formula; space group; case; functional; remark; highest phonon wavenumber at q = 0 (without LO–TO splitting) [cm-1]; experiment
MgPb2SnTe4; P2/m; -; PET-MAD-S 1.6 (machine-learned potential); without LO-TO splitting; 162; -
hexagonal titanium telluride (TiTe₂); P6₃mc; (0001) plane strained biaxially by +3%; HSE06+D3(BJ); without LO-TO splitting; 298; -
monteponite (CdO); -; under uniaxial strain of -2.4% in the [001] direction; DFT-PBEsol; without LO-TO splitting; 321; unstrained CdO (rocksalt, Fm-3m): highest zone-centre phonon 262 cm⁻¹ (infrared measurements)
tetragonal HfZr₂Ru₃ intermetallic; P4/mmm; under uniaxial strain of -4.5% in the [001] direction; MACE-MPA-0 (machine-learned potential); without LO-TO splitting; 258; -
orthorhombic lanthanum rhodium antimonide (La₂Rh₂Sb); Immm; -; PET-OMat-S (machine-learned potential); without LO-TO splitting; 154; -
CsKTiF6; P312; -; DFT (r2SCAN); without LO-TO splitting; 591; -
anti-CdI2-type Ti2O; P-3m1; -1% uniaxial strain along [1-100]; SevenNet-l3i5 (machine-learned potential); without LO-TO splitting; 390; -
orthorhombic indium aluminum nitride (InAl₂N₃); Imm2; (001) plane strained biaxially by +3.6%; DFT-PBEsol; without LO-TO splitting; 679; -